First-principles data

Calculations on the point defect Nb_W (next to 6 S) in SSeW (#187) (1 in every 8 substituted) with DFT-LDA (remark: doubtful) yield a calculated widest gap near the Fermi level of 0.662 eV. Experiment gives SSeW (P3m1) an optical gap of 1.89 eV (film, 1 layer, 4 K, reflectance contrast and photoluminescence).
Calculations on the (010) surface of InN3ScY (#44) (4.7 Å thick film) with optB88-vdW yield a calculated smallest direct gap of 1.576 eV.
Calculations on the (010) surface of Ge2N4Si (#11) (7.6 Å thick film) with WC yield an ionization energy of 5.82 eV.
Calculations on a 2D slab of CdI2-type Br2Mg (1L nanosheet) with HSE yield a calculated smallest direct gap of 6.061 eV. In experiments on bulk Br2Mg (P-3m1), the band gap is 8.2 eV.
Calculations on ilmenite-type LiO3Ta (#148) with PET-OMAD-S (machine-learned potential) yield a shear modulus (Hill average) of 33.21 GPa, a Young's modulus (Hill average) of 88.50 GPa, an elastic constant C11 of 222.8 GPa, an elastic constant C12 of 114.0 GPa, an elastic constant C13 of 23.90 GPa and an elastic constant C33 of 111.0 GPa. When LiO3Ta (R3c) is measured, the Young's modulus is 200 GPa (approximate value). When LiO3Ta (trigonal, R3c) is measured, the shear modulus is 92.02 GPa (298 K, Hill average of single-crystal elastic constants).
With GGA-PBEsol, we obtain for the neutral point defect C_i in CaMg14Mn (#38) (32-atom supercell) a density of states within about 0.4 eV of the Fermi level of 0.504 states/eV per atom, a spin polarisation near the Fermi level of -11.95 % and a largest spin moment on one atom of 3.721 μB.
With PBE+D3, we obtain for a sheet of SnZnSe2 (R3m) (1 layer) a calculated smallest direct gap of 1.366 eV.
With GGA-PBEsol, we obtain for the (11-20) surface of N2SnZn (#187) (5.4 Å thick film) a work function of 4.68 eV. In experiments on N2SnZn (Pna21), the work function is 4.04 eV (film, (001) face, UPS).